DFT results

| crystal | space group | case | theory | remark | theoretical band gap [eV] | measured |
|---|---|---|---|---|---|---|
| KInS2 | No. 15 | at the r2SCAN+rVV10 geometry | HISS | - | 3.75 | - |
| cubic barium zirconate | No. 221 | structure relaxed at the r²SCAN level | DD-RSH-CAM with spin-orbit coupling | - | 5.79 | band gap 4.93 eV (powder, diffuse reflectance) |
| Tl2BiP2S7 | C2/c | - | r2SCAN, corrected for spin-orbit coupling | - | 1.85 | - |
| α-InCl | P213 | on the r2SCAN+rVV10 structure | PBEsol-1/2 | - | 3.17 | - |
| antifluorite potassium telluride | - | at the r2SCAN+rVV10 geometry | G0W0@HSE06 | - | 4.21 | - |
| Li2In2GeSe6 | No. 9 | at the r2SCAN+rVV10 geometry | PBEsol-1/2 | - | 2.10 | band gap 2.3 eV |
| thallium tetrathiophosphate (Tl3PS4) | No. 62 | at the r2SCAN+rVV10 geometry | B3LYP | it relaxed far from the starting structure | 3.10 | band gap 2.0 eV (from S K emission and absorption edges, error 0.2 eV, X-ray emission and absorption) |
| CsCl-type CsBr | Pm-3m | on the r2SCAN+rVV10 structure | DD-r2SCANH with spin-orbit coupling | - | 7.28 | band gap 7.5 eV (mean value) |
| kesterite CZTS | - | - | HSE06, corrected for spin-orbit coupling | - | 1.43 | - |
| Pb2(VO)3(SeO3)5 | No. 62 | structure optimized with r2SCAN+U | B3LYP | - | 4.03 | Pb2(VO)3(SeO3)5 (orthorhombic): band gap 3.14 eV |
| DyNiSb | F-43m | - | rVV10 | 4f levels left out | 0.30 | band gap 0.13 eV (quoted experiment) |
| FeSi-type OsSi | P213 | on the r2SCAN structure | GLLB-SC | - | 0.69 | band gap 0.34 eV (cubic) |